{"formula": "ZrGeO4", "sg": "I41/a", "xc": "r2SCAN", "remark": "without LO-TO splitting", "highest Γ-point phonon frequency [cm⁻¹]": 794, "experiment": "highest zone-centre phonon 802 cm⁻¹ (powder, Raman spectroscopy)"}
{"formula": "CuLiAuPSe4", "sg": "#82", "xc": "PBEsol", "cell volume per atom [Å^3/atom]": 22}